DFT results

Ba₂Ir₃O₈ (#12) / HSE06 / calculated band gap 0.44 eV
potassium barium phosphate (#62) / r2SCAN+rVV10 / calculated band gap 5.94 eV
Hf₅Al₃N (#193) / HSE06 / calculated band gap 0.00 eV
zinc tetracyanoborate (#164) / r2SCAN+rVV10 / calculated band gap 5.86 eV
Si₂Se (#63) / r2SCANh / calculated band gap 0.59 eV
ThTa₂O₇ (#12) / DD-r2SCANH with spin-orbit coupling / calculated band gap 4.91 eV
alpha'-strontium orthosilicate (#62) / DD-r2SCANH with spin-orbit coupling / calculated band gap 8.07 eV
Ba₁₆Hf₇WO₃₂ (#123) / PBE0 / calculated band gap 2.30 eV
TiSn₇O₁₆ (#71) / an optimally tuned hybrid with spin-orbit coupling / calculated band gap 4.06 eV
AgIn5S8 (F-43m) / HSE06 / calculated band gap 1.00 eV; vs measured: AgIn5S8 (cubic spinel, Fd-3m): band gap 1.8 eV (300 K, direct)
BiSb₂Te₃ (#164) / HSE06+D3 / calculated band gap 0.00 eV
tetraindium tritelluride (#58) / HSE06 / calculated band gap 0.48 eV; vs measured: band gap 0.48 eV
AgTa2Te4 (Pm) / HSE06 / calculated band gap 0.00 eV
YAg (#221) / HSE06 / calculated band gap 0.00 eV; vs measured: band gap 0 eV (B2 (CsCl type), a metal, no gap)
La7BiInAl7O24 (P1) / r2SCANh / calculated band gap 5.51 eV
Tm₄Ru₃Zn (#229) / r2SCAN (remark: 4f levels left out) / calculated band gap 0.00 eV